Calculated properties

Calculations on Fe₅Ga₂Si (I4/mmm, no. 139) (-0.75% biaxial strain in the (001) plane) with GGA-PBEsol yield a D(E) averaged from about 0.2 eV below to about 0.2 eV above EF of 0.712 states/eV per atom, a degree of spin polarisation around EF of 51.06 %, a largest atomic spin magnetic moment of 2.114 μ_B, a magnetocrystalline anisotropy energy (positive for an easy axis) of 0.029 meV atom⁻¹, a magneto-crystalline anisotropy energy (MAE) per volume (positive values favour an easy axis) of 0.426 MJ/m³ and an atomic orbital magnetic moment (most magnetic element) of 0.004 μ_B.

With PET-MAD-S 1.6 (machine-learned potential), we obtain for Fr₃RbCu₄ (Pmmm, no. 47) (+0.5% biaxial strain in the (001) plane) an average volume per atom of 40 Å3/atom.

Calculations on cubic titanium(IV) sulfide (-2.4% uniaxial strain along [001]) with GGA-PBEsol yield an average volume per atom of 18 Å3/atom. In the lab, unstrained TiS2 (C2/m) shows a volume of 39.12 Å³/atom (diffraction).

Calculations on BaCdCu₂P₂ (P3̄m1, no. 164) with HSE03 yield a calculated band gap of 0.0 eV.